Computed values

Crystal, Symmetry, Functional, Lowest q = 0 optical phonon frequency ν_opt (minus sign if imaginary) [cm⁻¹], Isotropic average of the lattice thermal conductivity tensor at room temperature [W/(m·K)], κ_lat ⊥ c at room temperature [W/(m·K)], c-axis lattice thermal conductivity at room temperature [W/(m·K)], "Isotopically pure lattice thermal conductivity κ_pure at room temperature, averaged over x, y and z [W/(m·K)]", experimental value
Pb3Sn2SeTe4, R3m, PBEsol, 33.71, 1.434, 1.411, 1.480, 1.438, "Pb0.6Sn0.4Te0.8Se0.2 (alloy, Fm-3m): thermal conductivity = 0.47 W/(m K) (295 K, less the electrons' part)"